Calculated properties

Within DFT (PBEsol), NaAlSiSe4 (I-4) is found to have a formation energy of -0.75 eV per atom.
Within PET-MAD-S 1.6 (machine-learned potential), rhombohedral CuPd (R-3m, No. 166) is found to have a formation energy of -0.09 eV per atom. In experiments on CuPd (Pm-3m), the formation enthalpy is -25.3 kJ/mol, or -0.131 eV/atom.
InAl5As6 (C222) was studied in DFT-LDA, where its formation energy equals -0.42 eV per atom.
Within DFT-LDA, tetragonal AgFSeSn (P4/nmm, No. 129) (remark: doubtful: it includes the strain energy of another functional's geometry) is found to have a formation energy of -0.97 eV per atom.
FeCr2SnO6 (R3) was studied in DFT (r2SCAN), where its formation energy equals -1.96 eV per atom.
rhombohedral AuHf3SnZr3 (R3, No. 146) was studied in optB88-vdW (remark: doubtful: it includes the strain energy of another functional's geometry), where its formation energy equals -0.30 eV per atom.
Within SevenNet-l3i5 (machine-learned potential), SrLi2GeS2Se2 (C2) is found to have a formation energy of -1.19 eV per atom.
rhombohedral ordered Sn0.6Si0.2Ge0.2 (R3m, No. 160) was studied in DFT (r2SCAN), where its formation energy equals 0.10 eV per atom.
orthorhombic HgS6Zn5 (C222, No. 21) was studied in optPBE-vdW, where its formation energy equals -0.79 eV per atom.
monoclinic Cd3MgSSe3 (Pm, No. 6) was studied in PET-OMat-S (machine-learned potential), where its formation energy equals -0.80 eV per atom.
rhombohedral CdPSe3 (R-3, No. 148) was studied in r²SCAN+D3(BJ), where its formation energy equals -0.42 eV per atom.
trigonal MoN4Ta2W (P3m1, No. 156) was studied in hybrid DFT (HSE06) (remark: doubtful: it includes the strain energy of another functional's geometry), where its formation energy equals -0.66 eV per atom.
Within DFT (r2SCAN), monoclinic Li2Sn3Ti6Zn (C2/m, No. 12) is found to have a formation energy of -0.23 eV per atom.
Within PET-MAD-S 1.6 (machine-learned potential), orthorhombic As5B2Ga2In (Imm2, No. 44) is found to have a formation energy of -0.13 eV per atom.
Within DFT-LDA, tetradymite-type Sb2SeTe2 (R-3m, No. 166) (remark: doubtful: it includes the strain energy of another functional's geometry) is found to have a formation energy of -0.13 eV per atom.
Within WC, rhombohedral Ni3Se2 (R32, No. 155) is found to have a formation energy of -0.16 eV per atom. Experimentally, it has a formation enthalpy of -179.5 kJ/mol (298.15 K, direct reaction calorimetry).